Simulation summary

Q: What does r²SCAN give for Ca₃Ni₆PtB₂ (#166)?
A: The hyperbolic spectral bandwidth Δ(ħω) is 0.00 eV and the average interband ε₂ between 800 and 2500 nm is 49.

Q: What does r2SCAN+rVV10 give for K₄PtP₂S₈ (#2)?
A: The conduction-band density-of-states effective mass is 2.4 m0, the effective density of states in the conduction band at 300 K is 9.4e+19 cm^-3, the energy of the next conduction band above the lowest one is 0.51 eV, the m_h* is 4.5 m0, the hole DOS mass m_dh is 6.7 m0 and the hole effective density of states (Nv) at 300 K is 4.3e+20 cm^-3.

Q: What does r2SCAN+U give for K₂MnF₅·H₂O (#11)?
A: The O quadrupolar coupling magnitude is 8.38 MHz, the highest-frequency O NQR line is 2.25 MHz, the V_zz at the H nucleus is 3.68 ×10²¹ V/m², the η_Q(H) is 0.11, the H quadrupolar coupling magnitude is 0.254 MHz and the highest-frequency H NQR line is 0.197 MHz.

Task: estimate the r2SCAN+U result for Tb₂Cu(SO₄)₂(OH)₄ (#14).
Answer: maximum atomic-sphere spin moment excluding 4f moments 0.71 μB, mean spin-splitting energy over the uppermost 1 eV of the occupied bands 0.011 eV, average spin splitting within 1 eV above the conduction band minimum 0.006 eV and energy by which the best altermagnetic configuration is favored over the best non-altermagnetic one 0.0 meV per magnetic atom

Task: estimate the r²SCAN result for UNp₂HfN₄ (#10).
Answer: V_zz at the Hf nucleus -9.02 ×10²¹ V/m², η_Q(Hf) 0.23, Hf quadrupolar coupling magnitude 735 MHz and highest-frequency Hf NQR line 157 MHz

Q: What does r2SCAN+rVV10 give for cesium auride oxide (#194)?
A: The in-plane electron effective mass m*_ab is 0.39 m0 and the electron effective mass along [001] is 1.6 m0.

Q: What does r²SCAN give for Fe5Rh4Pt (P4/mmm)?
A: The bulk elastic modulus is 211 GPa.

Task: estimate the r2SCAN+U result for Cu₃Cr(PO₄)₄ (#6).
Answer: magnetic moment on the chromium atom 1.89 μB

Q: What does r2SCAN+rVV10 give for C₉H₁₂N₄O₂S (#12)?
A: The C 2p orbital occupancy per atom is 2.5, the barycentre of the filled part of the C 2p band referenced to the valence band edge E_v is -5.56 eV, the H 1s orbital occupancy per atom is 0.6, the barycentre of the filled part of the H 1s band referenced to the valence band edge E_v is -5.75 eV, the O 2p orbital occupancy per atom is 4.4 and the barycentre of the filled part of the O 2p band referenced to the valence band edge E_v is -4.23 eV.

Q: What does r2SCAN+U give for NiMn₅(PO₄)₆ (#146)?
A: The energy above the convex hull is 61 meV per atom and the ρ is 3.56 g/cm3.

Q: What does r2SCAN+rVV10 give for TlAg2BiI6 (R3)?
A: The calculated band gap is 1.71 eV.

Q: What does r²SCAN give for AuCu3-type HoGa₃?
A: The volume-normalized absorption cross section of a small nanosphere in water (400–700 nm) is 9.3 μm²/μm³ and the volume-normalized absorption cross section of a small nanosphere in water (700–1350 nm) is 3.7 μm²/μm³.

Q: What does r²SCAN give for Rb₂ZnPdF₆ (#225)?
A: The formation energy from the elements is -2.47 eV per atom.

Q: What does HSE06 give for C₁₄H₁₇N₃O₃ (#2)?
A: The calculated smallest direct gap is 2.43 eV and the calculated band gap including spin-orbit coupling is 2.42 eV.

Q: What does HSE06 give for calcium amide (#14)?
A: The calculated smallest direct gap is 4.37 eV and the calculated band gap including spin-orbit coupling is 4.19 eV.

Q: What does HSE06 give for Ca₁₀V₆O₂₅ (#174)?
A: The calculated band gap is 3.77 eV.

Task: estimate the r²SCAN result for BaAl₂Sn₂ (#62).
Answer: atomic volume 29.1 A^3/atom

Task: estimate the r²SCAN result for Ca2Zn3Ga4Sn (P-4m2).
Answer: ⟨q_Bader⟩(Ca) 1.40 e, ⟨q_Bader⟩(Zn) -0.29 e, ⟨q_Bader⟩(Ga) -0.42 e and ⟨q_Bader⟩(Sn) -0.24 e

Q: What does r²SCAN give for LiEu₃O₄ (#62)?
A: The density of states at the Fermi energy is 1.25 per eV per atom.

Q: What does r²SCAN give for LaIrF₇ (#14)?
A: The mean Bader basin volume V_Bader of La is 17.8 Å³, the mean Bader basin volume V_Bader of Ir is 12.2 Å³ and the mean Bader basin volume V_Bader of F is 15.1 Å³.

Task: estimate the r²SCAN result for Sr₈PtAgAu₂ (#10).
Answer: maximum ρλ over the transport axes 44.4 ×10⁻¹⁶ Ω m²

Q: What does r²SCAN give for Hf₂RhGa₂ (#127)?
A: The Hf 5d orbital occupancy per atom is 3.0, the mean energy of the filled hafnium 5d states measured from the Fermi level is -2.31 eV, the Rh 4d orbital occupancy per atom is 8.2, the mean energy of the filled rhodium 4d states measured from the Fermi level is -2.56 eV, the Ga 4s orbital occupancy per atom is 1.0 and the mean energy of the filled gallium 4s states measured from the Fermi level is -7.22 eV.

Q: What does r²SCAN give for Y6PdCu5 (Cmmm)?
A: The minimum yttrium–copper bond distance d_min is 2.97 Å and the minimum yttrium–palladium bond distance d_min is 3.01 Å.

Q: What does r²SCAN give for FeNiZn (I4mm)?
A: The volume dependence of the magnetic moment, ∂ln m/∂ln V is 0.76 and the inverse volume compressibility is 155 GPa.

Task: estimate the r²SCAN result for Na₂MgZn₂Se₄ (#12).
Answer: energy spacing of the two uppermost valence bands 0.57 eV

Task: estimate the r²SCAN result for La₂Cu₄ZnGa₃ (#115).
Answer: hyperbolic spectral bandwidth Δ(ħω) 0.00 eV and average interband ε₂ between 800 and 2500 nm 38

Task: estimate the HSE06 result for Zr₂ON₂ (#9).
Answer: calculated band gap 3.15 eV

Q: What does r2SCAN+U shifted to the HSE06 gap give for YCoF₇ (#14)?
A: The energy at which direct absorption first reaches 1 per micrometre is 3.60 eV, the calculated absorption onset relative to the band gap is 0.05 eV, the energy at which direct absorption first reaches 10 per micrometre is 4.19 eV, the direct-transition absorption coefficient α(589 nm) is 0.00 per μm and the η_max of an ideal 0.5 μm thick solar cell (direct transitions only) is 0.8 %.

Q: What does r2SCAN+rVV10 give for C₇H₁₈N₂O₆ (#4)?
A: The elastic stiffness constant C11 is 39.9 GPa, the elastic stiffness constant C12 is 17.0 GPa, the elastic stiffness constant C13 is 12.6 GPa, the elastic stiffness constant C22 is 27.3 GPa, the elastic stiffness constant C23 is 18.4 GPa and the elastic stiffness constant C33 is 19.7 GPa.

Q: What does HSE06 give for FeCr2O4 (I41/amd)?
A: The calculated band gap is 2.72 eV.
Measurements on FeCr2O4 (Fddd) find a band gap of 2.5 eV (single crystal, 10 K, optical conductivity onset from reflectivity).

Task: estimate the r2SCAN with spin–orbit coupling result for NHS7 (Pnma).
Answer: spin splitting ΔE_VB 0.00 meV, coefficient α of the SOC-induced valence-band spin splitting 0.00 eV Å, conduction-band spin splitting Δ_c 0.00 meV and spin-splitting parameter α of the conduction band 0.00 eV Å

Q: What does r2SCAN+rVV10 shifted to the HSE06 gap give for Rb₃Ba₂UTe₆ (#12)?
A: The refractive index at 589 nm approximately along c* is 2.39, the refractive index for 589 nm light polarised parallel to the b-axis is 2.54 and the principal refractive index at 589 nm (3° from a) is 2.67.